First-principles data

Within DFT (LDA), SrCa (Pmma) is found to have a volume of 42.0 A^3/atom.

Measurements on RhSe2 (Pa-3) find a volume of 17.84 Å³/atom (diffraction). pyrite-type RhSe2 was studied in DFT-PBE, where its volume equals 18.8 A^3/atom.

As measured, GaP (F-43m) has a volume of 20.24 Å³/atom (diffraction). zinc-blende GaP was studied in PBEsol+D3, where its volume equals 20.3 A^3/atom.

Within PET-MAD-S 1.6 (machine-learned potential), rock-salt HfC (Fm-3m) is found to have a volume of 12.5 A^3/atom.

Zn4Te3S (P-43m) was studied in MACE-MPA-0 (machine-learned potential), where its volume equals 27.3 A^3/atom.

Within PET-OMat-S (machine-learned potential), Cd3Hg3Se2STe3 (Cm) is found to have a volume of 32.9 A^3/atom.

Within DFT-PBEsol, Cs2PbCdCl6 (P4/mmm) is found to have a volume of 32.0 A^3/atom.

Within WC, HfTiV2O8 (P1) (remark: doubtful) is found to have a volume of 10.3 A^3/atom.